Calculated properties

1. Ti₂NbMoSi₄ (Pmmm, no. 47): MACE-MPA-0 (machine-learned potential) lowest optical phonon at the zone centre (negative if imaginary) -69.11 cm⁻¹
2. Al3Se2S (C2/c): r2SCAN volume 19.1 Å³ per atom
3. SrPtGa (P2₁3, no. 198): BEEF-vdW volume 26.4 Å³ per atom
4. Pt₂In₃ (P-3m1, no. 164): vdW-DF density of states within about 0.2 eV of the Fermi level 0.261 states/eV per atom
5. YFeB (P4/nmm, no. 129), (001) in-plane biaxial strain of +2%: PBEsol+SOC (remark: doubtful) largest spin moment on one atom 0.121 μB
6. Zr2TiPd2Si3 (Cmc21): r2SCAN formation energy -0.93 eV per atom
7. Ba₂TiTaO₆ (Fm-3m, no. 225), at a pressure of 1.5 GPa: HSE06 density of states within about 0.2 eV of the Fermi level 0.167 states/eV per atom
8. Fe3Pd (Immm): PBEsol+DMFT largest lasting moment of a d shell in the paramagnet 2.354 μB, largest instantaneous moment of a d shell 2.646 μB
9. Sn3Si2 (R-3m), +2% biaxial strain in the (0001) plane: GFN1-xTB (tight binding) energy relative to the unstrained cell 7.257 meV/atom, mean in-plane stress, positive in tension 2.091 GPa
10. Pt5Ag (P-62m): EAM (force field) lowest optical phonon at the zone centre (negative if imaginary) 67.60 cm⁻¹
11. Sn₂Te (P6₃/mmc, no. 194): PBEsol volume 29.0 Å³ per atom
12. ordered Ga₀.₂₅Al₀.₇₅P₀.₂₅Sb₀.₇₅ (R3m, no. 160): r2SCAN computed band gap 0.00 eV
13. FeCo₂Rh (Pnma, no. 62): PET-OMat-S (machine-learned potential) elastic Debye temperature 388.4 K
14. Ag₃CuSe₂ (R32, no. 155), (11-20) in-plane biaxial strain of -0.5%: PBEsol volume 20.2 Å³ per atom
15. InSeBr (P21/m): RPA@r2SCAN energy relative to the P63mc structure 12.14 meV/atom
16. CsNa₂VSe₄ (I-42m, no. 121): DD-PBE0 computed smallest direct gap 2.245 eV
17. SrCF (C2/m, no. 12): PBEsol shear modulus (Hill average) 14.79 GPa, Young's modulus (Hill average) 40.83 GPa, Poisson's ratio (Hill average) 0.380, longitudinal speed of sound in a polycrystal 4.491 km/s, transverse speed of sound in a polycrystal 1.975 km/s
18. TaVTi₂Se₈ (P-1, no. 2), using the TaVSn₂Se₈ cell parameters: rVV10 density of states within about 0.4 eV of the Fermi level 0.630 states/eV per atom, spin polarisation near the Fermi level 50.17 %, largest spin moment on one atom 1.796 μB
19. xenon (Xe) (P6₃/mmc, no. 194): LDA volume 49.3 Å³ per atom
20. RuRh₃Al₄ (P4/mmm, no. 123): optPBE-vdW volume 13.6 Å³ per atom
21. ordered AlP₀.₂₅As₀.₂₅Sb₀.₅ (Cm, no. 8), uniaxial strain ε = -1.5% along [001]: r2SCAN computed smallest direct gap 1.359 eV
22. LaNiRuSi₂ (P4/nmm, no. 129): r2SCAN formation energy -0.84 eV per atom
23. CaSn₃ (Pm-3m, no. 221): LDA (remark: doubtful) density of states within about 0.2 eV of the Fermi level 0.396 states/eV per atom, mean Fermi velocity 5.137 10⁵ m/s
24. TiWNiAl₅ (P2, no. 3), uniaxial strain ε = +3% along [010]: PBEsol computed band gap 0.00 eV
25. D019 WCo₃ (P6₃/mmc, no. 194), FM: PBEsol computed band gap 0.00 eV
26. Nb7Mo (P4/mmm), +1.5% biaxial strain in the (110) plane: PBEsol volume 17.3 Å³ per atom
27. Cr3Co (Pm-3n), -0.8% uniaxial strain along [001]: PET-OMat-S (machine-learned potential) energy relative to the unstrained cell 0.824 meV/atom, uniaxial stress, positive in tension -2.935 GPa
28. CsRuO₃ (R-3m, no. 166): SCAN computed band gap 0.00 eV
29. Cr4Ru (I4/m), -1% biaxial strain in the (100) plane: PBEsol density of states within about 0.2 eV of the Fermi level 1.133 states/eV per atom, energy relative to the unstrained cell 3.433 meV/atom, mean in-plane stress, positive in tension -4.762 GPa
30. Fe₂AgAl₃ (P4/mmm, no. 123): MACE-MPA-0 (machine-learned potential) volume 13.1 Å³ per atom
31. LiAlSe2 (I-42d), -2.4% uniaxial strain along [100], other dimensions held: HSE06 computed band gap 3.96 eV [experimental value: unstrained LiAlSe2 (Pna21): band gap 3.6 eV (powder, optical band gap)]
32. C4H5NO4S (P-1): LDA volume 9.1 Å³ per atom [experimental value: volume 10.29 Å³/atom (150 K, diffraction)]